Simulation summary

* C2H6Zn in P21/c, at 3 GPa: LDA atomic volume 7.4 Å³ per atom
* CeNiAlGa3 in Cmcm: HSE06 atomic volume 17.1 Å³ per atom
* InGa2BSb4 in R3m: MS1 atomic volume 27.6 Å³ per atom
* La-Pd-Ag compound La4PdAg3 in Pmm2, (001) in-plane biaxial strain of +1.5%: SevenNet-l3i5 (machine-learned potential) atomic volume 28.5 Å³ per atom
* fluorite-type SrCl2: vdW-DF3-opt1 atomic volume 27.4 Å³ per atom; vs observed: volume 28.23 Å³/atom (diffraction)
* Co-Pt-Cu compound CoPtCu5 in R3m, (0001) in-plane biaxial strain of +1.2%: SevenNet-l3i5 (machine-learned potential) atomic volume 12.8 Å³ per atom
* sodium uranium oxide (Na2UO3) in C2/m: PBEsol atomic volume 14.0 Å³ per atom
* rubidium copper silver phosphide (Rb4CuAgP2) in Cm: PET-OMat-S (machine-learned potential) atomic volume 31.5 Å³ per atom
* thallium cadmium chromium bromide (TlCdCrBr6) in P312: PBEsol atomic volume 31.6 Å³ per atom
* ytterbium chloride (YbCl2) in Pnnm: HSE06 atomic volume 27.6 Å³ per atom; vs observed: YbCl2 (Pbca): volume 25.61 Å³/atom (diffraction)
* ordered Ni4Zn2.5Hg0.5Ge in Cmmm: PBEsol atomic volume 12.1 Å³ per atom
* copper mercury tin telluride (Cu2HgSnTe4) in Aem2: SevenNet-l3i5 (machine-learned potential) atomic volume 31.1 Å³ per atom
* Lu6O6SeS2 in P-31m: MACE-MPA-0 (machine-learned potential) atomic volume 15.6 Å³ per atom
* Sc-Pt-Mg compound Sc5Pt4Mg in P4/mmm: MACE-MPA-0 (machine-learned potential) atomic volume 18.9 Å³ per atom
* BiNi2GaO6 in R3: MACE-MPA-0 (machine-learned potential) atomic volume 11.2 Å³ per atom
* C6H5BrN2 in P-1, at 1 GPa: r²SCAN+D4 atomic volume 11.3 Å³ per atom
* lead selenide (PbSe2) in Pbcn: SevenNet-0 (machine-learned potential) (remark: doubtful) atomic volume 30.6 Å³ per atom
* potassium scandium bismuth oxide (KScBi2O6) in R3: r2SCAN atomic volume 15.0 Å³ per atom
* Hf2Zr6ON in Fm-3m, uniaxially strained by -0.5% along [110]: SevenNet-0 (machine-learned potential) atomic volume 18.8 Å³ per atom
* beta-tridymite SiO2 in P63/mmc: PBEsol atomic volume 17.4 Å³ per atom; vs observed: volume 15.23 Å³/atom (diffraction)
* titanium tungsten carbide (Ti2W2C3) in R-3m: r²SCAN+D3(BJ) atomic volume 11.3 Å³ per atom
* fcc Ar in Fm-3m: LDA atomic volume 30.0 Å³ per atom
* C10H9N3 in P-1, at 0.5 GPa: PET-OMAD-S+D3(BJ) (machine-learned potential) atomic volume 9.0 Å³ per atom; vs observed: C10H9N3 (P-1) at ambient pressure: volume 10.40 Å³/atom (200 K, diffraction)
* Ti-Pd compound TiPd7 in Fm-3m, under an applied pressure of 3 GPa: SevenNet-l3i5 (machine-learned potential) atomic volume 15.1 Å³ per atom